compound  symmetry  system  expt.  theory  remark  result
ordered ZnGa₀.₅Al₀.₅  No. 12  at 8 GPa  -  MACE-MPA-0 (machine-learned potential)  -  atomic volume 14.9 A^3/atom
ordered Si₀.₅Ge₀.₅  No. 156  at 4.5 GPa  Si0.5Ge0.5 (diamond-type random alloy, Fd-3m): highest zone-centre phonon = 490 cm⁻¹ (film, 300 K, Raman scattering)  Tersoff (force field)  without LO-TO splitting  highest-frequency Γ mode without LO–TO splitting 474 cm-1
intermetallic AlZr₂Ti  No. 123  on the lattice of MgZr2Ti  -  N12-SX  -  calculated band gap Eg 0.00 eV
intermetallic TaTi₅Rh₂  No. 115  -  -  MACE-MPA-0 (machine-learned potential)  without LO-TO splitting  highest-frequency Γ mode without LO–TO splitting 267 cm-1